First-principles data

DFT-PBEsol gives orthorhombic AuGaPAs (No. 25) an electronic DOS in a window of about ±0.2 eV centered on the Fermi energy of 0.352 states/eV per atom, a mean Fermi velocity ⟨v_F⟩ of 6.915 10⁵ m/s, a Hill shear modulus of 21.93 GPa, a VRH-averaged elastic modulus E of 60.39 GPa, a ν_VRH of 0.377 and a polycrystalline longitudinal sound velocity of 3.934 km s⁻¹.
Measurements on unstrained Nd2CuO4 (tetragonal, I4/mmm) find a = 3.942, c = 12.165 Å (ceramic, 298 K, powder X-ray diffraction) and a density of 7.3 g/cm³. DFT-PBE gives T′-Nd2CuO4 (No. 139) (-3% biaxial strain in the (001) plane) a length of lattice vector a of 3.832 Å, a lattice parameter c of 12.20 Å, a density ρ of 7.716 g/cm3, a ⟨d_NN⟩ of 2.134 Å, a shortest Cu–neighbor distance in the first coordination shell of 1.916 Å and a longest Cu bond length in the first coordination shell of 1.916 Å.
GFN1-xTB (tight binding) gives InB7N8 (Amm2) (at 4 GPa) a cell volume per atom of 9 Å³/atom.
HSEsol gives a free-standing 2D crystal of WSeTe an ionization potential (IP) of 5.2 eV.
Experimentally, SiC (24-layer polytype, R3m) has a volume of 10.37 Å³/atom (diffraction). GFN1-xTB (tight binding) gives trigonal SiC (No. 156) a cell volume per atom of 12 Å³/atom.
DFT-PBEsol gives InGa3Al2N6 (P3m1) (+2% biaxial strain in the (11-20) plane, other dimensions held) a theoretical energy gap of 0.8 eV.
DFT-PBE gives tetragonal MnPdCo2 (No. 99) (+0.75% uniaxial strain along [001]) an average transverse strain of -0.367 %.
DFT (LDA) predicts that monoclinic Pb8SeTe7 (No. 12) has an E_f of -0.4 eV atom⁻¹.
DFT-PBEsol predicts that VNi2Si (Fm-3m) has an E_f of -0.4 eV atom⁻¹.
PET-OMAD-S (machine-learned potential) gives monoclinic Ti7TaSiC3 (No. 8) an E_f of -0.5 eV atom⁻¹.
DFT (LDA) gives rhombohedral LiAlS2 (No. 166) a directionally averaged hole effective mass (harmonic mean) of 0.633 mₑ, a Hill shear modulus of 52.10 GPa, a VRH-averaged elastic modulus E of 125.5 GPa, a C11 of 177.9 GPa and a C12 of 42.26 GPa.
LAK gives orthorhombic Zr2WVO8 (No. 65) (-1.5% biaxial strain in the (001) plane) a magnetization M of 0.3 μB per atom.
rigid-ion Morse (force field) gives orthorhombic GeSi3O8 (No. 65) a configurational energy (Immm ordering taken as zero) of -0.985 meV per atom.
DFT-PBEsol gives trigonal AuInTe2 (No. 156) (remark: doubtful) a mean Fermi velocity ⟨v_F⟩ of 3.324 10⁵ m/s.
r²SCAN+D3(BJ) gives SnReS2Se2 (P3m1) an E_f of -0.2 eV atom⁻¹.
MACE-MPA-0 (machine-learned potential) predicts that orthorhombic KLiTa2S6 (No. 65) has an E_f of -0.9 eV atom⁻¹.